Computed values

With MACE-MPA-0 (machine-learned potential), we obtain for orthorhombic Cd₂SnCuO₄ (Pmm2, orthorhombic) (remark: without LO-TO splitting) a maximum zone-center phonon frequency (no LO-TO splitting) of 449 1/cm.

With PBEsol, we obtain for rhombohedral Mg₂InAl₃O₈ (R3̄m, rhombohedral) (remark: without LO-TO splitting) a maximum zone-center phonon frequency (no LO-TO splitting) of 690 1/cm.

With PBE, we obtain for rhombohedral TaNb₂N₃ (R32, rhombohedral) (remark: without LO-TO splitting) a maximum zone-center phonon frequency (no LO-TO splitting) of 561 1/cm.

Calculations on tetragonal ZrTiO₄ (P4̄m2, tetragonal) (at 6 GPa) with PBEsol (remark: without LO-TO splitting) yield a maximum zone-center phonon frequency (no LO-TO splitting) of 695 1/cm. Experimentally, ZrTiO4 (zirconium titanate, Zr/Ti disordered, Pbcn) at ambient pressure has a highest zone-centre phonon of 790 cm⁻¹ (powder, Raman spectroscopy).

Calculations on tetragonal Sr₂VNbO₆ (P4/mmm, tetragonal) with PET-OMat-S (machine-learned potential) (remark: without LO-TO splitting) yield a maximum zone-center phonon frequency (no LO-TO splitting) of 762 1/cm.

Calculations on trigonal Tl₂MnCoI₆ (P3̄m1, trigonal) with PET-OMat-S (machine-learned potential) (remark: without LO-TO splitting) yield a maximum zone-center phonon frequency (no LO-TO splitting) of 150 1/cm.

With r²SCAN, we obtain for MgZn4O5 (C2/m) (-0.5% biaxial strain in the (001) plane) (remark: without LO-TO splitting) a maximum zone-center phonon frequency (no LO-TO splitting) of 531 1/cm.

With PBE+D3(BJ), we obtain for trigonal VSnSe₄ (P3̄m1, trigonal) (remark: without LO-TO splitting) a maximum zone-center phonon frequency (no LO-TO splitting) of 263 1/cm.

With PET-OMat-S (machine-learned potential), we obtain for Mn3Co3Si2 (P-4m2) (remark: without LO-TO splitting) a maximum zone-center phonon frequency (no LO-TO splitting) of 349 1/cm.

Calculations on orthorhombic InB₃N₃P (Pmm2, orthorhombic) with GFN1-xTB (tight binding) (remark: doubtful: it relaxed to a cell whose proportions differ from the given one's by over 8%; without LO-TO splitting) yield a maximum zone-center phonon frequency (no LO-TO splitting) of 1365 1/cm.

Calculations on tetragonal Ti₃Si₅C₈ (P4̄, tetragonal) with PET-OMAD-S (machine-learned potential) (remark: without LO-TO splitting) yield a maximum zone-center phonon frequency (no LO-TO splitting) of 802 1/cm.

With PBEsol, we obtain for rhombohedral B₆P (R3̄m, rhombohedral) (remark: without LO-TO splitting) a maximum zone-center phonon frequency (no LO-TO splitting) of 1057 1/cm.

With PBE, we obtain for Mg4S2SeTe (P3m1) (-3% biaxial strain in the (0001) plane) (remark: without LO-TO splitting) a maximum zone-center phonon frequency (no LO-TO splitting) of 389 1/cm.

Calculations on tetragonal PbTiO₃ (P4mm, tetragonal) (+1.5% uniaxial strain along [110]) with PBE (remark: without LO-TO splitting) yield a maximum zone-center phonon frequency (no LO-TO splitting) of 746 1/cm. Experimentally, unstrained PbTiO3 (tetragonal, P4mm) has a highest zone-centre phonon of 794 cm⁻¹ (single crystal, A1(LO3) mode, Raman).

With PET-OMat-S (machine-learned potential), we obtain for rhombohedral Y₂Ni₂SiTe (R3m, rhombohedral) (remark: without LO-TO splitting) a maximum zone-center phonon frequency (no LO-TO splitting) of 271 1/cm.

With PET-OMAD-S+D3(BJ) (machine-learned potential), we obtain for orthorhombic SiS₂ (remark: without LO-TO splitting) a maximum zone-center phonon frequency (no LO-TO splitting) of 615 1/cm. In experiments on it, the highest zone-centre phonon is 630 cm⁻¹ (bulk chain structure of edge-sharing tetrahedra, Raman).

With PBEsol, we obtain for orthorhombic SnGeHfSiO₈ (Imm2, orthorhombic) (remark: without LO-TO splitting) a maximum zone-center phonon frequency (no LO-TO splitting) of 831 1/cm.

Calculations on LiSnH3 (P4mm) with MACE-MPA-0 (machine-learned potential) (remark: without LO-TO splitting) yield a maximum zone-center phonon frequency (no LO-TO splitting) of 1297 1/cm.

With MACE-MPA-0 (machine-learned potential), we obtain for orthorhombic Mg₃SnO₄ (Cmmm, orthorhombic) (on the lattice of Mg3ZnO4) (remark: without LO-TO splitting) a maximum zone-center phonon frequency (no LO-TO splitting) of 671 1/cm.

With PET-MAD-S 1.6 (machine-learned potential), we obtain for monoclinic ScRh₆C₂Se₂ (Pm, monoclinic) (remark: without LO-TO splitting) a maximum zone-center phonon frequency (no LO-TO splitting) of 719 1/cm.

With r²SCAN, we obtain for monoclinic HfZrTi₂O₈ (Cm, monoclinic) (-2% uniaxial strain along [010]) (remark: without LO-TO splitting) a maximum zone-center phonon frequency (no LO-TO splitting) of 864 1/cm.

With MACE-MPA-0 (machine-learned potential), we obtain for tetragonal Zr₂CO (P4/mmm, tetragonal) (remark: without LO-TO splitting) a maximum zone-center phonon frequency (no LO-TO splitting) of 395 1/cm.

With r²SCAN, we obtain for trigonal In₂GaAl₃N₆ (P3m1, trigonal) (at 10 GPa) (remark: without LO-TO splitting) a maximum zone-center phonon frequency (no LO-TO splitting) of 877 1/cm.

Calculations on cubic Li₂RhAl (F4̄3m, cubic) with PBEsol (remark: without LO-TO splitting) yield a maximum zone-center phonon frequency (no LO-TO splitting) of 454 1/cm.

Calculations on stannite Cu₂HgGeS₄ (I4̄2m, tetragonal) with LDA (remark: without LO-TO splitting) yield a maximum zone-center phonon frequency (no LO-TO splitting) of 380 1/cm.

With PET-OMAD-S (machine-learned potential), we obtain for monoclinic PbSi₂N₄ (Cc, monoclinic) (remark: without LO-TO splitting) a maximum zone-center phonon frequency (no LO-TO splitting) of 995 1/cm.

Calculations on Li2SrTa2Te7 (I4/mmm) with MACE-MPA-0 (machine-learned potential) (remark: without LO-TO splitting) yield a maximum zone-center phonon frequency (no LO-TO splitting) of 280 1/cm.

With PBE, we obtain for tetragonal In₃PSb₂ (I4̄m2, tetragonal) (+1.5% biaxial strain in the (001) plane) (remark: without LO-TO splitting) a maximum zone-center phonon frequency (no LO-TO splitting) of 253 1/cm.

Calculations on VNbCO (R3m) with PBE (remark: without LO-TO splitting) yield a maximum zone-center phonon frequency (no LO-TO splitting) of 720 1/cm.

With LDA, we obtain for CuAu-ordered InGaP₂ (P4̄m2, tetragonal) (remark: without LO-TO splitting) a maximum zone-center phonon frequency (no LO-TO splitting) of 344 1/cm. In the lab, InGaP2 (alloy, F-43m) shows a highest zone-centre phonon of 372 cm⁻¹ (infrared transmission).

With MACE-MPA-0 (machine-learned potential), we obtain for orthorhombic Mo₂Co₃Pt₃ (Pmmm, orthorhombic) (remark: without LO-TO splitting) a maximum zone-center phonon frequency (no LO-TO splitting) of 207 1/cm.

Calculations on rhombohedral Sb (R3̄m, rhombohedral) (+0.75% biaxial strain in the (0001) plane) with PBEsol (remark: without LO-TO splitting) yield a maximum zone-center phonon frequency (no LO-TO splitting) of 135 1/cm. In experiments on unstrained Sb (R-3m), the highest zone-centre phonon is 150.8 cm⁻¹ (single crystal, 290 K, femtosecond pump-probe reflectivity).